Simulation summary

crystal; space group; system; theory; remark; result; experimental value
InS; -; sheet, +1.5% uniaxial strain in its plane, at right angles to a shortest lattice vector, other dimensions held; HSE06@PBE; -; calculated smallest direct gap 2.755 eV; -
zinc-blende ZnO; -; under uniaxial strain of -1.5% in the [111] direction; Tersoff (force field); -; volume 11.7 Å³ per atom; unstrained ZnO (P63mc): volume 11.90 Å³/atom (298 K, diffraction)
In2SeS; -; sheet; HSE06; -; calculated band gap 2.65 eV; -
Zn2Cd3MgO6; P3m1; -; PBE; -; energy of formation -1.37 eV per atom; -
InSc2N3; I4/mmm; under uniaxial strain of -1.5% in the [001] direction; PBE; -; "lattice constant a 3.250 Å; lattice constant c 13.62 Å; density 5.695 g/cm³; mean distance to the nearest neighbour 2.223 Å; shortest distance from Sc to its first shell of neighbours 2.189 Å; longest distance from Sc to its first shell of neighbours 2.298 Å"; -
Sn2S3Se; Cm; P3m1-ordered; PET-OMAD-S+D3(BJ) (machine-learned potential); -; volume 21.7 Å³ per atom; -
Ga4Au3Ba; P4/mmm; -; PET-OMat-S (machine-learned potential); without LO-TO splitting; top optical phonon 160 cm⁻¹; -
In3B4N7; Cm; at 2 GPa; r²SCAN+rVV10; -; volume 11.5 Å³ per atom; -
TiNbRuAl; F-43m; at 2.5 GPa; revTPSS; -; "density of states within about 0.2 eV of the Fermi level 1.263 states/eV per atom; mean Fermi velocity 2.532 10⁵ m/s"; -
PbHgSe2; -; sheet, +1.5% biaxial strain in its plane; PBEsol; doubtful: the gap is so narrow that the bands may be inverted; mean electron mass 0.04 electron masses; -
SiC; P-6m2; (0001) biaxial strain, ε = +2.4%; GFN1-xTB (tight binding); doubtful; hole mass (harmonic mean over directions) 1.751 m_e; unstrained SiC (4H, P63mc): hole mass 1 m_e (300 K)
W2FeCuO8; C2/c; -; r2SCAN; -; net moment 0.42 μB per atom; -